Compound	Symmetry	System	Theory	Remark	Result	observed
Sn3Zn3Se4Te2	P3m1	with the lattice vectors of Hg3Zn3Se4Te2	PBEsol	-	⟨dNN⟩ 2.587 Å; mean distance between the tin site and the 4 closest atoms 2.843 Å	-
Ag7Cu	Cmmm	-	r²SCAN-L	-	computed bandgap energy 0.00 eV	-
C10H24Cu2N4O8	P-1	-	r²SCAN+D3(BJ)	not the ground state	volume 8.3 Å^3/atom	volume = 8.57 Å³/atom (123 K, diffraction)
Li2Si3O7	Pbcm	under uniaxial strain of +1.6% in the [100] direction, other dimensions fixed	HSE06	doubtful	harmonic average of the effective mass of holes over crystal directions 4.216 mₑ	-
TaS2	R-3m	-3% strain applied along the [11-20] axis	HSE06+D3(BJ)	-	electronic density of states near the Fermi level (within about 0.2 eV) 0.376 states/eV per atom; ⟨vF⟩ 7.053 10⁵ m/s	-
C14H8S6	P21/c	P = 2 GPa	DD-RSH-CAM	-	computed bandgap energy 2.13 eV	-
Na4TeO5	I4	(110)-plane biaxial strain: +1%	PBEsol	-	average electron effective mass 0.46 mₑ	-
Pb5HgO6	C2/m	-	r2SCAN	-	crystal density 10.39 g/cm^3; lattice parameter along the a axis 6.451 Å; unit-cell parameter c 6.510 Å; mean distance between the lead site and the 6 closest atoms 2.650 Å	-
ordered Mg0.75Cd0.25F2	Cmmm	(100)-plane biaxial strain: -1.5%	HSE06@PBE	-	computed bandgap energy 7.05 eV	-
AgInS2	R-3m	P = 16 GPa	PBEsol	-	electronic density of states near the Fermi level (within about 0.2 eV) 0.189 states/eV per atom; ⟨vF⟩ 4.112 10⁵ m/s	-
Mg2Pt3Si	R-3m	on the lattice of Mg2Ni3Si	HSE06	-	electronic density of states near the Fermi level (within about 0.2 eV) 0.193 states/eV per atom	-
BaAg2Sn3	P6/mmm	-	r²SCAN+SOC	-	electronic density of states near the Fermi level (within about 0.2 eV) 0.400 states/eV per atom	-